DFT results

[hybrid DFT (HSE06)] MgRhN in P4/mmm: volume per atom = 12.2 Å3/atom
[r²SCAN-L] Ba2PbO4 (barium orthoplumbate) in Pbam: volume per atom = 18.0 Å3/atom; vs lab value: Ba2PbO4 (I4/mmm): volume = 17.44 Å³/atom (diffraction)